Compound	Symmetry	Case	Theory	Remark	Result	experimental value
β-magnesium molybdate	C2/m	P-for-Mg substitution (site 2 of 2), on 1 of 4 sublattice sites	DD-r2SCANH	-	calculated largest energy gap near the Fermi level 1.964 eV; calculated energy gap between occupied and unoccupied states 1.356 eV; total spin moment m_s of the cell 1 Bohr magnetons; maximum local spin moment 0.397 Bohr magnetons	undoped MgMoO4 (C2/m): band gap 4.97 eV (single crystal, optical absorption edge)
MgTe2	Pnnm	Sb substituting for Te, 1 in 32	MS-B86bl	-	calculated largest energy gap near the Fermi level 0.691 eV; calculated energy gap between occupied and unoccupied states 0.000 eV	-
Sc4In3N7	Immm	Si substituting for In (site 2 of 2), 1 in 6	HSE06	-	calculated largest energy gap near the Fermi level 2.344 eV; calculated energy gap between occupied and unoccupied states 0.000 eV	-
hexagonal InGaO3	P63/mmc	-	DD-r2SCANH	-	calculated largest energy gap near the Fermi level 4.361 eV; calculated energy gap between occupied and unoccupied states 4.361 eV	InGaO3 (β-Ga2O3 type, C2/m): band gap 3.3 eV (approximate)
Sr₂LaTaO₆	P2₁/c	neutral missing O atom (site 1 of 3), 40-atom supercell	HSE06	-	calculated largest energy gap near the Fermi level 3.769 eV; calculated energy gap between occupied and unoccupied states 1.470 eV	-
CdAt₂	C2/m	Zn-for-Cd substitution, on 1 of 12 sublattice sites	HSE06+D3(BJ)	-	calculated largest energy gap near the Fermi level 2.000 eV; calculated energy gap between occupied and unoccupied states 2.000 eV	-
PdZnF₄	I-4	-	DD-r2SCANH+SOC	-	calculated largest energy gap near the Fermi level 6.644 eV; calculated energy gap between occupied and unoccupied states 6.644 eV	-
Pb₂Cd₂S₃Te	Pm	-	DSH	-	calculated largest energy gap near the Fermi level 1.998 eV; calculated energy gap between occupied and unoccupied states 1.998 eV	-
SnSi₅C₆	Pmm2	neutral C-on-Sn antisite defect, 72-atom supercell	N12	-	calculated largest energy gap near the Fermi level 1.123 eV; calculated energy gap between occupied and unoccupied states 1.123 eV	-
Ga₄VO₈	C2/m	-	LDA	-	calculated largest energy gap near the Fermi level 1.698 eV; calculated energy gap between occupied and unoccupied states 0.000 eV	-
Ba₂ScAsO₆	Fm-3m	F-for-O substitution, on 1 of 24 sublattice sites	DD-r2SCANH	doubtful	calculated largest energy gap near the Fermi level 1.781 eV	-
Ga₂AlN₃	Cc	Mn-for-Al substitution, on 1 of 6 sublattice sites	RS-DDH	doubtful	calculated largest energy gap near the Fermi level 1.803 eV	Ga2AlN3 (alloy, P63mc): band gap 4.09 eV (film, photoluminescence peak)